First-principles data

* NaCrI3 [Pnma, no. 62]: r2SCAN+rVV10 formation energy -0.89 eV per atom
* KLaZr2S6 [C2/m, no. 12]: r²SCAN formation energy -1.95 eV per atom
* CaZnO2 [I4_1/amd, no. 141]: HSE formation energy -2.17 eV per atom
* alpha-strontium metatantalate: r2SCAN+rVV10 formation energy -3.34 eV per atom
* barium aluminum oxide [R-3, no. 148]: r²SCAN formation energy -3.13 eV per atom [experimental value: BaAl2O4 (P63): formation enthalpy = -2324 kJ/mol (298 K, Kubaschewski's thermochemical tables)]
* W5Mn2B13 [P-6m2]: r²SCAN formation energy -0.27 eV per atom
* CaCu5-type GdCu5: r²SCAN formation energy -0.17 eV per atom
* CaCd2F6 [Immm]: r²SCAN formation energy -3.08 eV per atom
* CoMnF4 [Pm, no. 6]: r2SCAN+U formation energy -2.63 eV per atom
* KMoReO6 [P4/mmm, no. 123], no spin: r²SCAN formation energy -2.00 eV per atom
* CrNi4Cu2Al [I4/mmm, no. 139]: GGA-PBE formation energy -0.15 eV per atom
* NaScHfO4 [Cmc2_1, no. 36]: r²SCAN formation energy -3.34 eV per atom
* ZrCr2B6 [P6/mmm, no. 191]: r²SCAN formation energy -0.55 eV per atom
* KInSe2 [R-3m, no. 166], no spin: r2SCAN+rVV10 formation energy -1.06 eV per atom
* Au4Al [I4/m, no. 87]: r²SCAN formation energy -0.19 eV per atom
* strontium yttrate [Fd-3m, no. 227]: r2SCAN+U formation energy -3.68 eV per atom
* CsAgCd2I6 [P2_1, no. 4]: r2SCAN+rVV10 formation energy -0.79 eV per atom
* AcICl3 [P-1]: r2SCAN+rVV10 formation energy -2.32 eV per atom
* SrMoSiN4 [I-4]: GGA-PBE formation energy -0.80 eV per atom
* Pb8Te7I2 [C2/m, no. 12]: r2SCAN+rVV10 formation energy -0.52 eV per atom
* BiCdO2I [P2_1/m, no. 11]: HSE formation energy -1.04 eV per atom
* Na2LaFe3O9 [P-3m1]: r²SCAN formation energy -1.90 eV per atom
* Cs2MgI2Cl4 [P4/mmm]: r2SCAN+rVV10 formation energy -1.79 eV per atom
* Sr4GeSb4 [P-43n, no. 218]: r²SCAN formation energy -1.02 eV per atom
* SrAuSb [P6_3/mmc, no. 194]: r²SCAN formation energy -1.02 eV per atom
* Tl2Ba2O3 [R-3m, no. 166]: r2SCAN+rVV10 formation energy -1.91 eV per atom
* NaHf2BS2 [P-3m1, no. 164]: r²SCAN formation energy -1.42 eV per atom
* Ba2MgHfTe5 [Cmc2_1, no. 36]: r²SCAN formation energy -1.46 eV per atom
* orthorhombic lanthanum orthotantalate: HSE formation energy -3.35 eV per atom
* Tl3Fe3O2Cl8 [Fmm2]: r2SCAN+U+rVV10 formation energy -1.19 eV per atom
* MgAl6P6Te [Cmc2_1, no. 36]: r²SCAN formation energy -0.73 eV per atom
* Gd2HgO4 [P-3m1, no. 164]: r²SCAN formation energy -2.81 eV per atom